Calculated properties

crystal	symmetry	system	functional	result	lab value
Pd7Sb	Fm-3m, No. 225	-	r2SCAN	E_f -0.2 eV atom⁻¹	-
TiRuSi	Pnma, No. 62	-	r2SCAN+rVV10	net magnetic moment μ 0.0 μB per atom	-
Cu2SiSe3	Cc, No. 9	-	derived from AMSET without the carriers' screening of phonons (r2SCAN's bands fitted to HSE06's, with spin-orbit coupling), and from the phonons' Boltzmann equation (r2SCAN)	dimensionless figure of merit at 600 K, optimized over hole concentration, with the phonon thermal conductivity scaled from 300 K 0.682	-
Sc3AsSe2	Immm, No. 71	-	r2SCAN	mass density 4.97 g/cm^3; E_compound − E_competing phases 6 meV/atom; cohesive energy per atom 5.11 eV atom⁻¹; DOS(EF) 0.49 per eV per atom	-
HfS3	P21/m	-	HSE06	calculated smallest valence-to-conduction band separation at the same k-point 2.03 eV	HfS3 (monoclinic ZrSe3-type, P21/m): smallest direct gap = 2.3 eV (nanostructure, UV-vis-NIR absorption)
Cs2LiGa3F12	R-3m, No. 166	-	r2SCAN0	calculated smallest valence-to-conduction band separation at the same k-point 9.71 eV; mass density 4.50 g/cm^3; E_compound − E_competing phases -22 meV/atom	-
La3OsSi2	Pnma, No. 62	-	PBEsol	ω_log 10.7 meV; intrinsic London penetration depth 131 nm; ξ0 (clean limit) 17 nm; relative width of the superconducting gap distribution on the Fermi surface 33 %; λep⟨(ħω)²⟩ 231 meV²	-
ScMoO4	P-1, No. 2	spin-unpolarized	r2SCAN	E_f -2.8 eV atom⁻¹	-